First-principles data

We ran PBEsol on Y4Zr4PbSb3 (I4mm) and found that its calculated band gap is 0.00 eV.

When NaAsSe₂ (#166) is calculated with PBEsol, the calculated band gap is 0.69 eV. As measured, NaAsSe2 (Pc) has a band gap of 1.75 eV (powder, optical absorption edge).

We ran AM05 on Pd4Se (P-421c) (+3.6% uniaxial strain along [001]) and found that its calculated band gap is 0.00 eV. Experimentally, unstrained Pd4Se (P-421c) has a band gap of 0 eV (a metal, no gap).

When Ba₂Ga₃Si (#191) is calculated with HSE06, the calculated band gap is 0.00 eV.

When LaZnPO (#166) (on the lattice of YZnPO) is calculated with HSE06, the calculated band gap is 2.04 eV. When unstrained LaZnPO (P4/nmm) is measured, the band gap is 1.5 eV (approximate).

When BeCdSn₂SbAs₃ (#8) is calculated with HSE06 (remark: doubtful: the gap is so narrow that the bands may be crossed or inverted), the calculated band gap is 0.12 eV.

We ran GW (G₀W₀@r2SCAN) on MgCd₄Se₂Te₃ (#160) and found that its calculated band gap is 1.33 eV.

When TaVW₂ (#44) (on the lattice of TaNbW2) is calculated with r²SCAN, the calculated band gap is 0.00 eV.